DFT results

[HSE06] Ruddlesden–Popper Ba3Zr2O7: calculated energy band gap = 4.7 eV
[r²SCAN] Cs2PtH6 (space group Fm-3m): calculated energy band gap = 4.2 eV
[HSE06] double perovskite strontium aluminum tantalate: calculated energy band gap = 5.2 eV
[HSE06] CdGa4P4S (space group R3m, rhombohedral): calculated energy band gap = 2.4 eV
[HSE06] ThO2 (space group Fm-3m): calculated energy band gap = 6.1 eV; vs expt.: band gap 5.4 eV (fluorite (cubic), single crystal, spectroscopic ellipsometry)
[r²SCAN] MnNi4 (space group I4/m, tetragonal): calculated energy band gap = 0.0 eV
[r²SCAN] CdAsP (space group I2_12_12_1, orthorhombic): calculated energy band gap = 0.8 eV
[GW (G₀W₀@r2SCAN)] BaW2O6 (space group C2/m, monoclinic): calculated energy band gap = 2.9 eV
[r²SCAN] ordered PbSe0.25S0.75 (space group R-3m, rhombohedral): calculated energy band gap = 0.7 eV
[r2SCAN+rVV10] MgSnF4 (space group C2): calculated energy band gap = 3.8 eV
[r²SCAN] CaRu3B2 (space group P6/mmm, hexagonal): calculated energy band gap = 0.0 eV
[HSE06] In2AlPS3 (space group Cm, monoclinic): calculated energy band gap = 1.8 eV